Calculated properties

Crystal; Symmetry; Case; Method; Result; observed
SbNbTe4; P-6m2; external pressure of 4 GPa; PBE+D3(BJ); V/N 25.2 Å³ per atom; -
PtVTe4; P2/m; (001) in-plane biaxial strain of -1.2%; GGA-PBEsol; "cell parameter a 5.632 Å; b lattice parameter 3.782 Å; cell length c 6.934 Å; density ρ 8.507 g/cc; mean distance to the closest neighbouring atom 2.681 Å; minimum first-shell distance around V 2.683 Å"; -
B1 niobium monocarbide; -; -; GGA-PBEsol; bulk modulus K 320 GPa; bulk modulus 281 GPa (powder, synchrotron X-ray diffraction in a diamond anvil cell to 38 GPa)
ScLaMgO4; I4mm; -; r2SCAN meta-GGA; "cell parameter a 3.809 Å; cell length c 11.83 Å; density ρ 5.266 g/cc; mean distance to the closest neighbouring atom 1.981 Å"; -